trigonal Sn$_{2}$PtS$_{3}$Te$_{3}$ (space group P3m1, No. 156) by r²SCAN-L (remark: doubtful: it includes the strain energy of another functional's geometry) → enthalpy of formation -0.28 eV per atom
Au3Sb (space group I4/mmm) by GGA-PBEsol → mean atomic volume 18.8 Å³/atom
rhombohedral CdB$_{2}$SiO$_{6}$ (space group R-3, No. 148) by SCAN+rVV10 → effective mass of electrons 0.57 m₀
monoclinic ordered AsSeI$_{0.5}$Br$_{0.5}$ (space group Pm, No. 6) by DFT-LDA (remark: doubtful: it includes the strain energy of another functional's geometry) → mixing energy relative to AsSeBr and AsSeI in the P21/m structure 0.731 meV per atom
trigonal K$_{3}$LuNb$_{2}$O$_{8}$ (space group P-3m1, No. 164) by r²SCAN → mean atomic volume 17.1 Å³/atom
monoclinic Al$_{4}$NP$_{2}$As (space group Pm, No. 6) by r²SCAN → mean shortest distance from Al to any other atom 2.068 Å
rhombohedral ZrO$_{2}$ (space group R-3m, No. 166) by rVV10 (remark: without LO-TO splitting) → highest Γ-point phonon frequency 565 cm-1; vs observed: ZrO2 (monoclinic, P21/c): highest zone-centre phonon = 757 cm⁻¹ (highest Raman-active mode, Raman spectroscopy)
trigonal Eu$_{2}$O$_{2}$Se (space group P-3m1, No. 164), uniaxially strained by -1% along [11-20] by SevenNet-l3i5 (machine-learned potential) → elastic strain energy 0.449 meV per atom, applied uniaxial stress (σ > 0 for tension) -0.730 GPa
Zr4NiCu3 (space group P4/mmm) by GGA-PBEsol → calculated energy band gap 0.00 eV
Ba4Ga4Al3Si (space group I-42m) by r²SCAN → ω$_{max}$(Γ) of the simulation cell 269.8 cm-1
MoP (space group P-6m2), +1.5% biaxial strain in the (11-20) plane by DFT-LDA → lowest zone-center optical phonon frequency (negative if imaginary) 400.8 cm-1
tetragonal ordered CuGa$_{0.5}$In$_{1.5}$ (space group P-4m2, No. 115) by GGA-PBEsol → ρ$_{0λ}$ along c 9.616 10⁻¹⁶ Ω m²
trigonal Hf$_{2}$ZrS$_{4}$Se$_{2}$ (space group P3m1, No. 156) by DFT-LDA (remark: doubtful: the gap is so narrow that the bands may be inverted) → effective mass of electrons 0.44 m₀
tetragonal HgCl (space group I4/mmm, No. 139) by HSE06+D3 → mean atomic volume 28.8 Å³/atom; vs observed: volume = 27.35 Å³/atom (diffraction)
alpha-Ga2O3 (space group R-3c), -1.2% biaxial strain in the (10-10) plane by GGA-PBEsol → lowest zone-center optical phonon frequency (negative if imaginary) 156.2 cm-1, average high-frequency dielectric constant 4.396, zero-frequency electronic refractive index (directional average) 2.097; vs observed: Ga2O3 (R-3c): refractive index = 2.01 (film, 269 nm, at 633 nm, spectroscopic ellipsometry); unstrained Ga2O3 (α, corundum, R-3c): electronic permittivity = 3.69
cubic ZnLaYAl (space group F-43m, No. 216) by GGA-PBEsol → C$_{44}$ 49.78 GPa, ħω_p (directional average) 3.022 eV, directionally averaged resistivity–mean free path product 19.08 10⁻¹⁶ Ω m², Hill-averaged Poisson ratio 0.259, longitudinal sound velocity v$_{l}$ (polycrystalline) 4.350 km s⁻¹, speed of sound (shear waves, polycrystal) 2.481 km s⁻¹
monoclinic In$_{2}$B$_{2}$N$_{2}$SbAs (space group Cm, No. 8) by GGA-PBEsol → Debye temperature Θ$_{D}$ from the average sound velocity 386.2 K
monoclinic Cu$_{2}$HgSnSTe$_{3}$ (space group Cm, No. 8), at a pressure of 4.5 GPa by PET-OMat-S (machine-learned potential) (remark: without LO-TO splitting) → highest Γ-point phonon frequency 310 cm-1
monoclinic InSbSe$_{4}$ (space group C2/m, No. 12) by GGA-PBEsol → Debye temperature Θ$_{D}$ from the average sound velocity 167.4 K
tetragonal MnCuZn$_{6}$ (space group P4/mmm, No. 123), biaxially strained by +1% in the (001) plane by HSE → density of states N(E) averaged over approximately E$_{F}$ ± 0.2 eV 0.223 states/eV per atom, spin polarization near E$_{F}$ -12.41 %, largest single-site spin moment (m$_{max}$) 4.203 μ_B, average in-plane stress (σ$_{xx}$ + σ$_{yy}$)/2 (tensile > 0) 0.610 GPa
cubic MgTiAuCu (space group F-43m, No. 216), at the lattice parameters of MgTiAuAg by HSE → calculated energy band gap 0.00 eV
trigonal Sc$_{3}$In$_{2}$GaN$_{6}$ (space group P-3m1, No. 164) by r²SCAN → mean atomic volume 11.5 Å³/atom
orthorhombic CdMg$_{2}$S$_{2}$Se (space group Imm2, No. 44) by r²SCAN → effective mass of electrons 0.23 m₀
rhombohedral MgCN$_{2}$ (space group R-3m, No. 166), ε$_{biax}$ = +2% in the (11-20) plane, all other strains zero by PET-MAD-S 1.6 (machine-learned potential) → elastic strain energy 8.192 meV per atom, average in-plane stress (σ$_{xx}$ + σ$_{yy}$)/2 (tensile > 0) 5.739 GPa
AgCdIrH6 (space group F-43m) by vdW-DF2 → calculated energy band gap 2.45 eV
triclinic BeAl$_{2}$Te$_{3}$Se (space group P1, No. 1), uniaxially strained by +1.5% along [100] by r²SCAN (remark: without LO-TO splitting) → highest Γ-point phonon frequency 452 cm-1
rhombohedral ordered In$_{0.2}$Ga$_{0.4}$Al$_{0.4}$As (space group R3m, No. 160) by GGA-PBEsol (remark: without LO-TO splitting) → highest Γ-point phonon frequency 369 cm-1
cubic InZrCu$_{4}$ (space group F-43m, No. 216) by WC (remark: without LO-TO splitting) → highest Γ-point phonon frequency 330 cm-1
Ti4TaCo5 (space group P4/mmm) by SevenNet-0 (machine-learned potential) → C$_{44}$ 17.82 GPa, Hill-averaged Poisson ratio 0.454
La2Y2O4TeSe (space group Amm2) by GGA-PBEsol → incompressibility 80 GPa
NaAgAu2Se2 (space group C2/m) by GGA-PBEsol → speed of sound (shear waves, polycrystal) 1.023 km s⁻¹, Debye temperature Θ$_{D}$ from the average sound velocity 116.5 K
ZrTi2Pd (space group P4/mmm) by PET-OMAD-S (machine-learned potential) → incompressibility 113 GPa